Computed values

chalcopyrite copper gallium sulfide (I-42d) by GGA-PBE -> average electron effective mass 0.11 mₑ; vs measured: electron mass 0.13 m_e (phase-shift-difference)
lithium tantalum iridium oxide Li4TaIr3O8 (R-3m) by vdW-DF2 -> calculated E_g 0.00 eV
lithium bismuth titanium oxide LiBiTi2O6 (Pmm2) by GGA-PBE -> unit cell dimension a 3.720 angstrom, unit-cell parameter b 7.588 angstrom, length of lattice vector c 4.876 angstrom, theoretical density 4.919 g cm⁻³, mean nearest-neighbour (NN) spacing 1.918 angstrom, minimum first-shell coordination distance d_min of Li 1.985 angstrom
AlB2-type CrB2 (P6/mmm), at 8 GPa by MACE-MPA-0 (machine-learned potential) -> volume 7.3 A^3/atom; vs measured: CrB2 (P6/mmm) at ambient pressure: volume 7.82 Å³/atom (diffraction)
delafossite AgTaN2 by GGA-PBE -> directional harmonic mean hole mass ⟨1/m_h*⟩⁻¹ 0.343 mₑ
gold indium tin antimonide AuIn2Sn2Sb (R3m), +1.2% biaxial strain in the (0001) plane by TPSS -> DOS near E_F (about ±0.2 eV) 0.429 states/eV per atom
titanium indium nitride Ti3InN (Pm-3m), +0.75% uniaxial strain along [110] by vdW-DF-cx (remark: without LO-TO splitting) -> highest phonon wavenumber at q = 0 (without LO–TO splitting) 611 cm-1
cubic cesium lead fluoride (Pm-3m), -1.5% biaxial strain in the (001) plane by GGA-PBEsol -> theoretical density 6.089 g cm⁻³, mean nearest-neighbour (NN) spacing 2.572 angstrom, minimum first-shell coordination distance d_min of F 2.366 angstrom, distance from fluorine to the furthest atom in its first coordination sphere 2.418 angstrom, ε_⊥ (normal to the (001) plane) 0.694 %; vs measured: unstrained CsPbF3 (Pm-3m): density 6 g/cm³
intermetallic Ta2Ag (I4/mcm) by EAM (force field) -> compression modulus 209 GPa
tungsten disulfide, 2D sheet, +1% biaxial strain in its plane by HSE -> calculated E_g^dir 2.264 eV
Fe2IrPdNi4 (Pmmm) by PET-OMat-S (machine-learned potential) -> arithmetic mean of the Voigt and Reuss shear moduli 92.28 GPa, E_Hill 236.3 GPa
barium calcium titanium oxide BaCaTi2O6 (P-6m2) by GGA-PBE -> theoretical density 4.352 g cm⁻³, mean nearest-neighbour (NN) spacing 2.147 angstrom, unit cell dimension a 5.660 angstrom, length of lattice vector c 5.077 angstrom, ⟨d_NN⟩ (Ti site, 6-fold coordination) 1.975 angstrom
intermetallic Mn3NiZn4 (Cmmm) by SevenNet-l3i5 (machine-learned potential) -> compression modulus 125 GPa
VSiC2 (P6_3mc) by GGA-PBE -> DOS near E_F (about ±0.2 eV) 0.498 states/eV per atom
intermetallic Cs4PtPd (R-3m) by PET-OMat-S (machine-learned potential) -> elastic stiffness constant C44 4.99 GPa, Poisson's ratio (Voigt–Reuss–Hill average) 0.348, polycrystalline longitudinal sound velocity 1.537 km s⁻¹, shear sound speed (polycrystalline) 0.742 km s⁻¹, Debye temperature (elastic) 68.01 K
tin lead silicide Sn6PbSi3 (Cm), -4.5% uniaxial strain along [100] by r²SCAN -> DOS near E_F (about ±0.2 eV) 0.035 states/eV per atom, strain energy E_s 18.42 meV atom⁻¹, uniaxial stress (tension positive) -4.216 GPa
ruthenium cobalt silicide RuCoSi4 (R-3m) by GGA-PBE -> formation energy per atom -0.35 eV/atom
GaAlSb2 (F-43m) by optB88-vdW (remark: doubtful: it includes the strain energy of another functional's geometry) -> formation energy per atom -0.21 eV/atom
InGaPAs (R3m) by GFN1-xTB (tight binding) (remark: without LO-TO splitting) -> highest phonon wavenumber at q = 0 (without LO–TO splitting) 318 cm-1
B2 IrAl (Pm-3m), at 2 GPa by GGA-PBE -> mean magnitude of the group velocity on the Fermi surface 4.436 10⁵ m/s, unscreened plasma energy averaged over polarisation directions 4.375 eV, orientation-averaged ρλ product 22.96 10⁻¹⁶ Ω m²
intermetallic TiCrBi (P-62m) by rev-vdW-DF2 (remark: doubtful: it includes the strain energy of another functional's geometry) -> formation energy per atom 0.31 eV/atom
magnesium mercury selenide MgHgSe2 (R3m), at 4.5 GPa by GGA-PBE -> directional harmonic mean hole mass ⟨1/m_h*⟩⁻¹ 0.159 mₑ
SiGe (Imm2) by GGA-PBE -> volume 23.2 A^3/atom
GaAlAsSb (I212121) by r²SCAN -> unit cell dimension a 5.920 angstrom, unit-cell parameter b 5.924 angstrom, length of lattice vector c 11.79 angstrom, theoretical density 4.713 g cm⁻³, mean nearest-neighbour (NN) spacing 2.517 angstrom